DFT results

PET-OMat-S (machine-learned potential) gives Ti2SnN3Br (space group P4/mmm, tetragonal) a C44 of 42.05 GPa.
Experimentally, Sn3N4 (Fd-3m) has a nanoindentation hardness of 13 GPa (polycrystal, load 0.003 N, nanoindentation). PBE predicts that beta-Sn3N4 (space group P63/m) (remark: doubtful) has a C44 of 32.47 GPa, a Voigt-Reuss-Hill Poisson ratio ν_VRH of 0.357, an empirical Vickers hardness estimate of 5.019 GPa, a longitudinal wave speed cL in a polycrystal of 5.101 km s⁻¹, an aggregate shear-wave velocity VS of 2.406 km s⁻¹ and a Debye temperature derived from elastic moduli of 313.4 K.
LDA gives ordered GeTe0.75Se0.25 (space group R3m, rhombohedral) a C44 of 43.38 GPa, a frequency of the highest optical mode at Γ in the computed cell of 162.9 1/cm, a ΔE_mix vs. R3m GeTe and R3m GeSe of 16.64 meV atom⁻¹, a Voigt-Reuss-Hill Poisson ratio ν_VRH of 0.211, a longitudinal wave speed cL in a polycrystal of 3.783 km s⁻¹ and an aggregate shear-wave velocity VS of 2.288 km s⁻¹.
SevenNet-l3i5 (machine-learned potential) gives MgZn2SiO5 (space group P4/nmm, tetragonal) a C44 of 57.73 GPa, a frequency of the highest optical mode at Γ in the computed cell of 954.9 1/cm, a Voigt-Reuss-Hill Poisson ratio ν_VRH of 0.343, a longitudinal wave speed cL in a polycrystal of 7.058 km s⁻¹, an aggregate shear-wave velocity VS of 3.451 km s⁻¹ and a Debye temperature derived from elastic moduli of 520.2 K.
MACE-MPA-0 (machine-learned potential) predicts that CdCoTe2 (space group R3m, rhombohedral) (remark: not the ground state) has a C44 of 9.36 GPa, a Voigt-Reuss-Hill Poisson ratio ν_VRH of 0.341, a longitudinal wave speed cL in a polycrystal of 2.924 km s⁻¹, an aggregate shear-wave velocity VS of 1.438 km s⁻¹ and a Debye temperature derived from elastic moduli of 154.4 K.
PET-OMat-S (machine-learned potential) predicts that ordered Cd0.8Hg0.2S0.2Se0.8 (space group R3m, rhombohedral) has a C44 of 13.23 GPa, a Voigt-Reuss-Hill Poisson ratio ν_VRH of 0.348, a longitudinal wave speed cL in a polycrystal of 3.403 km s⁻¹, an aggregate shear-wave velocity VS of 1.644 km s⁻¹ and a Debye temperature derived from elastic moduli of 178.4 K.
PET-MAD-S 1.6 (machine-learned potential) predicts that Hf2Zr3TaN6 (space group P3m1, trigonal) has a C44 of 154.1 GPa and a Voigt-Reuss-Hill Poisson ratio ν_VRH of 0.191.
MACE-MPA-0 (machine-learned potential) gives MoFeAl (space group I4mm) a C44 of 101.8 GPa, a Voigt-Reuss-Hill Poisson ratio ν_VRH of 0.335, a longitudinal wave speed cL in a polycrystal of 6.493 km s⁻¹, an aggregate shear-wave velocity VS of 3.233 km s⁻¹ and a Debye temperature derived from elastic moduli of 457.0 K.
PBE gives ordered Ga0.5Al0.5As0.5Sb0.5 (space group P3m1, trigonal) (remark: doubtful) a C44 of 26.13 GPa, a Voigt-Reuss-Hill Poisson ratio ν_VRH of 0.283 and an empirical Vickers hardness estimate of 4.089 GPa.
PBEsol gives PbSnSSe (space group R3m, rhombohedral) a C44 of 49.03 GPa, a Voigt-Reuss-Hill Poisson ratio ν_VRH of 0.256, a longitudinal wave speed cL in a polycrystal of 3.810 km s⁻¹, an aggregate shear-wave velocity VS of 2.182 km s⁻¹ and a Debye temperature derived from elastic moduli of 241.0 K.
GFN1-xTB (tight binding) predicts that ordered BiTe0.5Se0.5 (space group P3m1, trigonal) has a C44 of 23.93 GPa.
PET-OMat-S+D3(BJ) (machine-learned potential) gives ordered Hf0.8Zr0.2Se2 (space group P-3m1, trigonal) a C44 of 17.31 GPa and a Voigt-Reuss-Hill Poisson ratio ν_VRH of 0.210.